Simulation summary

At the DFT-r2SCAN level, pyrite-type RuSe2 shows a unit cell dimension a of 5.971 angstrom, a crystallographic density D_x of 8.081 g/cm^3, an avg. NN distance r_NN of 2.480 angstrom and an average distance from Ru to its 6 nearest neighbors of 2.486 angstrom. In experiments on it, a = 5.93 Å (C2 (pyrite type), diffraction) and the density is 8.25 g/cm³ (pyrite).

At the DFT-r2SCAN level, Sr2CuO2Br (space group R-3m) shows a unit cell dimension a of 4.050 angstrom, a cell length c of 28.37 angstrom, a crystallographic density D_x of 4.335 g/cm^3 and an avg. NN distance r_NN of 2.254 angstrom. In the lab, it shows a = 4.024, c = 28.511 Å (diffraction).

At the DFT-r2SCAN level, In2Ga2N3Sb (space group Pm) shows a unit cell dimension a of 5.951 angstrom, a b-axis lattice constant of 3.563 angstrom, a cell length c of 6.434 angstrom, a crystallographic density D_x of 6.488 g/cm^3, an avg. NN distance r_NN of 2.085 angstrom and an angle between the a and c axes of the conventional cell of 90.84 deg.

According to DFT-r2SCAN, rutile-type ZrO2 (+1% isotropic strain within the (001) plane) has a unit cell dimension a of 4.919 angstrom, a cell length c of 3.240 angstrom, a crystallographic density D_x of 5.221 g/cm^3, an avg. NN distance r_NN of 2.110 angstrom, a d_min(O–first shell) of 2.110 angstrom and a maximum distance from O to its first-shell neighbors of 2.126 angstrom. In experiments on unstrained ZrO2 (phase not stated), the density is 5.7 g/cm³ (298 K).